DFT results

Formula; Symmetry; Case; measured; Method; Volume [Å³/atom]
orthorhombic Cd3Zn5; Pmm2, No. 25; under 12 GPa pressure; -; PET-MAD-S 1.6 (machine-learned potential); 15
CuBiH4; Cmmm; -; -; PBE+D3(BJ); 11
tetragonal BaTiO3; P4mm; +1.5% biaxial strain in the (100) plane; unstrained BaTiO3 (P4mm): volume 12.81 Å³/atom (298 K, diffraction); PBEsol; 13
rhombohedral PZT 50/50; R3m, No. 160; ε_biax = -0.8% in the (0001) plane; -; CHGNet 0.3.0 (machine-learned potential); 14
tetragonal CdS2Zn; P-4m2, No. 115; -; -; PET-OMAD-S (machine-learned potential); 22
InAlO3; Cm; -1% biaxial strain in the (001) plane; -; LDA; 11
trigonal CdMgO4Zn2; P3m1, No. 156; ε_biax = +1% in the (11-20) plane; -; PBEsol; 13
rhombohedral Ge6Si3Sn5; R3m, No. 160; ε_biax = -1% in the (0001) plane; -; GFN1-xTB (tight binding); 26
La3Mn4Ni9B2; P6/mmm; -; -; PBE; 14
Bi2O2Se; I4/mmm; -; volume 18.49 Å³/atom (diffraction); PET-OMAD-S (machine-learned potential); 18
tetragonal CoFe6Ni5; P4/mmm, No. 123; ε_biax = +3% in the (001) plane; -; MACE-MPA-0 (machine-learned potential); 12
orthorhombic copper cobalt tin selenide; Fmm2, No. 42; uniaxial [001] strain of +3%; unstrained Cu2CoSnSe4 (I-42m): volume 22.72 Å³/atom (diffraction); MACE-MPA-0 (machine-learned potential); 23
MgCdHgSe3; P3m1; +0.8% biaxial strain in the (11-20) plane; -; MACE-MPA-0 (machine-learned potential); 30
AlB2-type yttrium diboride; -; uniaxial [1-100] strain of -0.75%; unstrained YB2 (P6/mmm): volume 11.98 Å³/atom (diffraction); rSCAN; 12
orthorhombic HfO8TiZr2; Cmm2, No. 35; ε_biax = -3% in the (001) plane; -; PBEsol; 12
cubic AgLi2Sn; F-43m, No. 216; -; volume 17.58 Å³/atom (diffraction); PET-MAD-S 1.6 (machine-learned potential); 17